* PbSi4C in Imm2: r2SCAN meta-GGA (remark: doubtful: the k-mesh, or the interpolation on it, may be too coarse) unit-cell edge length a 3.469 Å, unit-cell parameter c 17.13 Å, minimum first-shell coordination distance d_min of C 1.963 Å, distance from carbon to the furthest atom in its first coordination sphere 1.963 Å
* SnAuSb in F4̄3m: r2SCAN meta-GGA unit-cell edge length a 6.788 Å, calculated density 9.288 g/cm^3, average nearest-neighbor distance 2.940 Å
* Ti2CuAl3 in R-3m: r2SCAN meta-GGA unit-cell edge length a 5.152 Å, unit-cell parameter c 11.84 Å, calculated density 4.395 g/cm^3, average nearest-neighbor distance 2.604 Å, mean nearest-neighbour (NN) distance of titanium for a coordination number of 16 2.993 Å
* AlBNP in Pmm2, +1.2% uniaxial strain along [001]: r2SCAN meta-GGA unit-cell edge length a 2.765 Å, unit-cell edge length b 3.342 Å, unit-cell parameter c 4.854 Å, calculated density 3.064 g/cm^3, average nearest-neighbor distance 1.793 Å, minimum first-shell coordination distance d_min of Al 1.913 Å
* manganese hexafluorotitanate in Fm3̄m, -2% uniaxial strain parallel to [111]: HSE06 hybrid DFT unit-cell edge length a 7.945 Å, calculated density 2.873 g/cm^3, average nearest-neighbor distance 1.894 Å, minimum first-shell coordination distance d_min of Ti 1.864 Å, distance from titanium to the furthest atom in its first coordination sphere 1.864 Å, average transverse strain 0.823 %; vs experiment: unstrained MnTiF6 (VF3 type, R-3c): density = 3.09 g/cm³ (powder, X-ray density)
* GaN in R3m, at 5 GPa: r2SCAN meta-GGA unit-cell edge length a 3.156 Å, unit-cell parameter c 38.61 Å, calculated density 6.262 g/cm^3, average nearest-neighbor distance 1.931 Å, minimum first-shell coordination distance d_min of Ga 1.930 Å, distance from gallium to the furthest atom in its first coordination sphere 1.935 Å; vs experiment: GaN (wurtzite, P63mc) at ambient pressure: density = 6.15 g/cm³
* TiVSiC₃ in P3m1, at 6 gigapascals: r2SCAN meta-GGA unit-cell edge length a 3.132 Å, unit-cell parameter c 7.952 Å, calculated density 4.006 g/cm^3, average nearest-neighbor distance 1.907 Å, minimum first-shell coordination distance d_min of Ti 1.986 Å, distance from titanium to the furthest atom in its first coordination sphere 2.085 Å
* Sc₂O₂Se in P3̄m1, -2% uniaxial strain parallel to [0001]: r2SCAN meta-GGA unit-cell edge length a 3.610 Å, unit-cell parameter c 6.334 Å, calculated density 4.667 g/cm^3, average nearest-neighbor distance 2.241 Å, minimum first-shell coordination distance d_min of O 2.102 Å, distance from oxygen to the furthest atom in its first coordination sphere 2.142 Å
* scheelite zirconium germanate, at 10 gigapascals: DFT (PBEsol) unit-cell edge length a 4.812 Å, unit-cell parameter c 10.35 Å, calculated density 6.315 g/cm^3, average nearest-neighbor distance 1.823 Å, minimum first-shell coordination distance d_min of Zr 2.118 Å, distance from zirconium to the furthest atom in its first coordination sphere 2.216 Å; vs experiment: ZrGeO4 (scheelite type, I41/a) at ambient pressure: a = 4.87, c = 10.57 Å
* CdPb₃STe₃ in R3m: r2SCAN meta-GGA unit-cell edge length a 4.443 Å, unit-cell parameter c 43.39 Å, calculated density 7.715 g/cm^3, average nearest-neighbor distance 3.087 Å
* Pd₂PtSc in P4/mmm, at 5 gigapascals: r2SCAN meta-GGA unit-cell edge length a 3.950 Å, unit-cell parameter c 3.920 Å, calculated density 12.29 g/cm^3, average nearest-neighbor distance 2.782 Å, minimum first-shell coordination distance d_min of Sc 2.782 Å, distance from scandium to the furthest atom in its first coordination sphere 2.793 Å
* MoTiSeTe₃ in P3m1: r2SCAN+rVV10 unit-cell edge length a 3.570 Å, unit-cell parameter c 13.76 Å, calculated density 6.621 g/cm^3, average nearest-neighbor distance 2.689 Å
* SnSi4Ge2C in Cm, -3% biaxial strain in the (001) plane: r2SCAN meta-GGA unit-cell edge length a 12.08 Å, unit-cell edge length b 3.626 Å, unit-cell parameter c 6.852 Å, calculated density 4.350 g/cm^3, average nearest-neighbor distance 2.167 Å, minimum first-shell coordination distance d_min of Sn 2.534 Å
* orthorhombic tridymite (SiO2) in C2221, +0.5% biaxial strain in the (001) plane: HSE06 hybrid DFT unit-cell edge length a 5.055 Å, unit-cell edge length b 8.902 Å, unit-cell parameter c 8.351 Å, calculated density 2.124 g/cm^3, average nearest-neighbor distance 1.606 Å, minimum first-shell coordination distance d_min of O 1.602 Å; vs experiment: SiO2 (C2221): a = 5.034, b = 8.755, c = 8.212 Å (diffraction, on the paper's own axes); unstrained SiO2 (α-tridymite, C2221): density = 2.26 g/cm³
* SnSTe in C2/m, (100) biaxial strain, ε = -1.6%: r2SCAN+rVV10 unit-cell edge length a 13.54 Å, unit-cell edge length b 3.806 Å, unit-cell parameter c 6.608 Å, calculated density 5.448 g/cm^3, average nearest-neighbor distance 2.696 Å, minimum first-shell coordination distance d_min of Sn 2.601 Å
* CdTlNaS₂ in C2/m: r2SCAN meta-GGA unit-cell edge length a 17.08 Å, unit-cell edge length b 4.321 Å, unit-cell parameter c 7.979 Å, calculated density 5.142 g/cm^3, average nearest-neighbor distance 2.712 Å, conventional-cell β 117.6 degrees
* alpha-cristobalite GeO2 in P41212, +2% biaxial strain in the (110) plane: r2SCAN meta-GGA unit-cell edge length a 5.006 Å, unit-cell parameter c 7.256 Å, calculated density 3.823 g/cm^3, average nearest-neighbor distance 1.745 Å, minimum first-shell coordination distance d_min of Ge 1.745 Å, distance from germanium to the furthest atom in its first coordination sphere 1.747 Å; vs experiment: unstrained GeO2 (phase not stated): density = 4.28 g/cm³; unstrained GeO2 (α-cristobalite type, P41212): a = 4.99, c = 7.06 Å
* Zr3Si in I4/mmm: r2SCAN meta-GGA unit-cell edge length a 4.181 Å, unit-cell parameter c 9.282 Å, calculated density 6.178 g/cm^3, average nearest-neighbor distance 2.956 Å
* Co₂Y₂Mg in Immm, at 1.5 gigapascals: DFT (PBEsol) unit-cell edge length a 4.149 Å, unit-cell edge length b 5.552 Å, unit-cell parameter c 8.081 Å, calculated density 5.708 g/cm^3, average nearest-neighbor distance 2.569 Å
* TiSnS₂Se₂ in P3m1: r2SCAN+rVV10 unit-cell edge length a 3.625 Å, unit-cell parameter c 24.21 Å, calculated density 4.684 g/cm^3, average nearest-neighbor distance 2.545 Å
* AlMo₂Ti in F4̄3m: r2SCAN meta-GGA unit-cell edge length a 6.283 Å, calculated density 7.143 g/cm^3, average nearest-neighbor distance 2.721 Å
* fluorine in R3̄m, at 1 gigapascals: HSE06+D3 (remark: doubtful: two programs disagree under rVV10) unit-cell edge length a 3.042 Å, unit-cell parameter c 10.65 Å, average nearest-neighbor distance 1.388 Å, minimum first-shell coordination distance d_min of F 1.388 Å, distance from fluorine to the furthest atom in its first coordination sphere 1.388 Å, ΔV/V0 -10.01 %
* CuPt-ordered Ga2PAs in R3m: r2SCAN meta-GGA unit-cell edge length a 3.929 Å, unit-cell parameter c 19.26 Å, calculated density 4.748 g/cm^3, average nearest-neighbor distance 2.384 Å, minimum first-shell coordination distance d_min of As 2.423 Å, distance from arsenic to the furthest atom in its first coordination sphere 2.451 Å
* Na₃HF₂ in Immm, +1.6% uniaxial strain parallel to [001]: r2SCAN meta-GGA unit-cell edge length a 3.276 Å, unit-cell edge length b 4.631 Å, unit-cell parameter c 10.03 Å, calculated density 2.357 g/cm^3, average nearest-neighbor distance 2.310 Å, minimum first-shell coordination distance d_min of H 2.315 Å